Calculated properties

## Li3Sn (#225)
OFR2 results
atomic volume: 17 A^3/atom

## BaRuO3 (barium ruthenate) (#186), -1.5% equibiaxial strain in (10-10)
r²SCAN results
atomic volume: 14 A^3/atom
expt.: unstrained BaRuO3 (R-3m): volume 13.78 Å³/atom (diffraction)

## NaBaCdSb (#129)
MS-PBEl results
atomic volume: 33 A^3/atom

## zircon (ZrSiO4), -1% equibiaxial strain in (110)
rigid-ion Morse (force field) results
atomic volume: 11 A^3/atom
expt.: unstrained ZrSiO4 (I41/amd): volume 10.90 Å³/atom (diffraction)